First-principles data

| compound | symmetry | case | method | remark | V/N [A^3/atom] | expt. |
|---|---|---|---|---|---|---|
| hexagonal GeZn2O3 | P63mc, #186 | - | MACE-MPA-0 (machine-learned potential) | - | 14.0 | - |
| tetragonal Sc2O2Te | I4/mmm, #139 | - | r²SCAN | - | 16.3 | - |
| monoclinic NbSnS4 | P2/m, #10 | at 4 gigapascals | PBE+D3(BJ) | - | 19.4 | - |
| SrCaTi2O6 | I-42m | -4.5% biaxial strain in the (001) plane | GGA-PBE | - | 11.2 | - |
| wurtzite indium nitride | - | - | GGA-PBEsol | - | 15.5 | volume 15.39 Å³/atom (diffraction) |
| rhombohedral ZrSiC2 | R3m, #160 | - | GGA-PBEsol | - | 13.1 | - |
| tetragonal HfNbN2 | P4/mmm, #123 | - | PET-OMat-S (machine-learned potential) | - | 11.4 | - |
| monoclinic GeSi2 | C2/m, #12 | [100] axis strained uniaxially by -1.5% | SevenNet-l3i5 (machine-learned potential) | - | 21.3 | - |
| low cristobalite (silica) | - | - | PET-OMAD-S (machine-learned potential) | - | 14.9 | volume 14.36 Å³/atom (301 K, diffraction) |
| trigonal SrGaSiH | P3m1, #156 | - | PET-OMAD-S (machine-learned potential) | - | 18.0 | volume 19.00 Å³/atom (diffraction) |
| Hf3Mo2CrN6 | P3m1 | - | GGA-PBEsol | not the ground state | 10.5 | - |
| VMoN2 | P-6m2 | - | MACE-MPA-0 (machine-learned potential) | - | 9.5 | - |
| Lu3ScS4 | Pm-3m | - | SevenNet-0 (machine-learned potential) | - | 19.1 | - |
| Cd3F2Br2Cl2 | Fmmm | +1% uniaxial strain along [001] | GGA-PBE | - | 30.1 | - |
| monoclinic Ta3W2C5 | C2/m, #12 | ε_biax = -3% in the (001) plane | PET-OMat-S (machine-learned potential) | - | 10.6 | - |
| hexagonal PdFe | P-6m2, #187 | - | EAM (force field) | - | 13.3 | - |
| tetragonal copper gallium telluride | I41/amd, #141 | - | PET-MAD-S 1.6 (machine-learned potential) | - | 22.7 | - |
| rhombohedral vanadium sesquioxide | - | ε_biax = -1% in the (10-10) plane | MACE-MPA-0 (machine-learned potential) | - | 10.6 | unstrained V2O3 (R-3c): volume 9.91 Å³/atom (diffraction) |
| monoclinic ordered VSe0.5S0.5 | C2/m, #12 | [010] axis strained uniaxially by -2.25% | PET-MAD-S 1.6 (machine-learned potential) | - | 14.3 | - |
| tetragonal NaO4I | I41/a, #88 | - | CHGNet 0.3.0 (machine-learned potential) | - | 14.4 | volume 14.18 Å³/atom (diffraction) |
| La2WMoN6 | Pmm2 | +2.4% uniaxial strain along [010] | GGA-PBE | - | 13.8 | - |
| cubic ordered BeSe0.75S0.25 | P-43m, #215 | - | GGA-PBEsol | - | 16.2 | - |
| tetragonal TiNbAl6 | P4/mmm, #123 | - | GGA-PBE | - | 16.0 | - |
| trigonal beryllium chloride | P-3m1, #164 | [1-100] axis strained uniaxially by -1.6% | PBE+D3(BJ) | - | 17.2 | unstrained BeCl2 (Ibam): volume 22.58 Å³/atom (diffraction) |